{"compound": "BiSeI (bismuth selenide iodide)", "space_group": "Pnma, #62", "method": "r²SCAN+rVV10", "computed band gap E_g [eV]": 1.81, "expt.": "optical gap 1.3 eV (light polarised E parallel to c)"}
{"compound": "TlNbOBr4", "space_group": "C2", "method": "DFT-HSE06", "computed band gap E_g [eV]": 1.72}
{"compound": "KLiSeO3", "space_group": "Cc, #9", "method": "evGW0", "computed band gap E_g [eV]": 8.33}
{"compound": "Si2HI", "space_group": "P3m1, #156", "method": "DFT-HSE06", "computed band gap E_g [eV]": 1.85}
{"compound": "SrTiN2", "space_group": "P4/nmm, #129", "method": "DFT-HSE06", "computed band gap E_g [eV]": 1.94, "expt.": "band gap 1.63 eV (polycrystal, optical absorption edge)"}
{"compound": "YSc2Se3Cl3", "space_group": "Pmmn, #59", "method": "r²SCAN+rVV10", "computed band gap E_g [eV]": 1.93}
{"compound": "NaCu2P", "space_group": "P4/nmm, #129", "method": "DFT-HSE06", "computed band gap E_g [eV]": 0.34}
{"compound": "Ti2N2IBr", "space_group": "P21/m", "method": "DFT-HSE06", "computed band gap E_g [eV]": 0.51}
{"compound": "HgGa4As4Se", "space_group": "R3m, #160", "method": "r²SCAN+rVV10", "computed band gap E_g [eV]": 0.56}
{"compound": "Li5InB3", "space_group": "C2/m, #12", "method": "DFT-r2SCAN", "computed band gap E_g [eV]": 0.00}
{"compound": "MgBC", "space_group": "P-6m2, #187", "method": "DFT-r2SCAN", "computed band gap E_g [eV]": 0.00}
{"compound": "RbAc2CuTeS3", "space_group": "Cmcm, #63", "method": "DFT-HSE06", "computed band gap E_g [eV]": 2.54}
{"compound": "Tl2MnReCl6", "space_group": "I4/m, #87", "method": "r²SCAN+rVV10", "computed band gap E_g [eV]": 0.00}
{"compound": "double perovskite La2MgGeO6", "method": "DFT-HSE06", "computed band gap E_g [eV]": 5.99}
{"compound": "Pb2YSbO6", "space_group": "C2/c", "method": "DFT-HSE06", "computed band gap E_g [eV]": 3.95}
{"compound": "HgTl3Bi", "space_group": "Imm2", "method": "r²SCAN+rVV10", "computed band gap E_g [eV]": 0.00}